{"formula": "Sr2CuF6", "sg": "Cmce, No. 64", "xc": "evGW0@r²SCAN", "calculated Eg [eV]": 8.87}
{"formula": "carbon ditelluride", "sg": "P42/mnm, No. 136", "xc": "DD-r²SCANH", "calculated Eg [eV]": 2.25}
{"formula": "calcium diiodide", "sg": "Pnma, No. 62", "xc": "hybrid DFT (HSE06)", "calculated Eg [eV]": 4.81, "observed": "CaI2 (P-3m1): band gap = 6.0 eV"}
{"formula": "MgPbSSe", "sg": "R3m, No. 160", "case": "[0001] axis strained uniaxially by -1.2%", "xc": "HSE06@PBE", "calculated Eg [eV]": 1.27}
{"formula": "La2CrCo3P4", "sg": "P-4m2", "xc": "PBEsol+DMFT", "calculated Eg [eV]": 0.00}
{"formula": "rubidium bromide", "sg": "R3m, No. 160", "case": "same cell size and shape as RbCl", "xc": "hybrid DFT (HSE06)", "calculated Eg [eV]": 5.58, "observed": "unstrained RbBr (NaCl structure, Fm-3m): band gap = 7.2 eV"}
{"formula": "ordered Cu2ZnSn0.5Ge0.5Se4", "sg": "C2, No. 5", "case": "external pressure of 1.5 GPa", "xc": "hybrid DFT (HSE06)", "calculated Eg [eV]": 1.08}
{"formula": "Ca2LuCo7P3", "sg": "I-4m2, No. 119", "xc": "DFT (r2SCAN)", "remark": "doubtful: the cell isn't fully relaxed", "calculated Eg [eV]": 0.00}
{"formula": "MoCr3Al2C2", "sg": "P3m1", "case": "-0.5% biaxial strain in the (10-10) plane", "xc": "vdW-DF-C09", "calculated Eg [eV]": 0.00}
{"formula": "carbon bisulfide", "sg": "Pnma, No. 62", "case": "external pressure of 1.5 GPa", "xc": "HSE06+D3(BJ)", "calculated Eg [eV]": 3.32}
{"formula": "magnesium orthostannate", "sg": "C2/m, No. 12", "case": "[100] axis strained uniaxially by +1.5%", "xc": "MVS", "calculated Eg [eV]": 3.46}
{"formula": "KAgPtF6", "sg": "P312, No. 149", "case": "+2% (0001) biaxial strain, out-of-plane dimension fixed", "xc": "OFR2", "calculated Eg [eV]": 2.20}
{"formula": "Zr5Se4", "sg": "I4/m, No. 87", "xc": "HISS", "calculated Eg [eV]": 0.00}
{"formula": "zinc(II) sulfide", "sg": "P63mc, No. 186", "xc": "revPBE0", "calculated Eg [eV]": 4.13, "observed": "ZnS (sphalerite, F-43m): band gap = 3.8 eV (p-type)"}
{"formula": "C6H12N2O8", "sg": "P-1, No. 2", "case": "external pressure of 6 GPa", "xc": "HISS", "calculated Eg [eV]": 6.01}
{"formula": "TiSn3SSe7", "sg": "P3m1, No. 156", "xc": "HSE12", "calculated Eg [eV]": 1.04}
{"formula": "delafossite silver gallate", "sg": "R-3m, No. 166", "xc": "MVS", "calculated Eg [eV]": 1.34, "observed": "band gap = 2.4 eV (α)"}
{"formula": "Ti3V2N4", "sg": "C2/m, No. 12", "case": "external pressure of 8 GPa", "xc": "DFT (r2SCAN)", "calculated Eg [eV]": 0.00}
{"formula": "Hf3Fe", "sg": "Cmcm, No. 63", "case": "+3% (001) biaxial strain, out-of-plane dimension fixed", "xc": "DFT (r2SCAN)", "calculated Eg [eV]": 0.00}
{"formula": "LaNiAl", "sg": "C2/m, No. 12", "case": "sheared by +2.25% between the [010] and [100] axes", "xc": "hybrid DFT (HSE06)", "calculated Eg [eV]": 0.00, "observed": "unstrained LaNiAl (phase not stated): band gap = 0 eV (a metal, no gap)"}
{"formula": "Ag2Li2TiS4", "sg": "I-42m, No. 121", "xc": "DFT (r2SCAN)", "calculated Eg [eV]": 2.06}
{"formula": "bismuthinite (Bi2S3)", "sg": "Pnma", "case": "+3% biaxial strain in the (100) plane, other dimensions held", "xc": "HSE06+D3(BJ)", "calculated Eg [eV]": 2.09, "observed": "unstrained Bi2S3 (Pnma): band gap = 1.3 eV (direct)"}
{"formula": "NiAg2Mn2O6", "sg": "R3, No. 146", "xc": "evGW@r²SCAN", "calculated Eg [eV]": 3.22}
{"formula": "Ga2CS", "sg": "I-42d", "xc": "hybrid DFT (HSE06)", "calculated Eg [eV]": 2.55}
{"formula": "Sr2Co2O5", "sg": "P4/mmm, No. 123", "xc": "DFT (LDA)", "calculated Eg [eV]": 0.00}
{"formula": "WSSe", "sg": "P-6m2, No. 187", "case": "biaxially strained by +0.5% in the (0001) plane", "xc": "rev-vdW-DF2", "calculated Eg [eV]": 0.74, "observed": "WSSe (P3m1): optical gap = 1.84 eV (film, 1 layer, photoluminescence band centre)"}
{"formula": "ordered MgS0.5Te0.5", "sg": "Cm, No. 8", "xc": "DFT-PBEsol", "remark": "doubtful: it relaxed to a cell whose proportions differ from the given one's by over 8%", "calculated Eg [eV]": 1.38}
{"formula": "Tl3GaAlSb5", "sg": "Imm2, No. 44", "case": "same cell size and shape as In3GaAlSb5", "xc": "DFT-PBEsol", "calculated Eg [eV]": 0.00}
{"formula": "osmium tetraoxide", "sg": "I-42m, No. 121", "xc": "LDA+SOC", "calculated Eg [eV]": 3.29}
{"formula": "K2ZrCu2S4", "sg": "C2/m, No. 12", "xc": "hybrid DFT (HSE06)", "calculated Eg [eV]": 0.93}
{"formula": "C10H10Br2N2Pd", "sg": "C2/m, No. 12", "xc": "sX-LDA", "calculated Eg [eV]": 3.18}
{"formula": "ordered Ti5Ta0.5Nb0.5", "sg": "C2/m, No. 12", "case": "biaxially strained by +3.6% in the (001) plane", "xc": "DFT (LDA)", "calculated Eg [eV]": 0.00}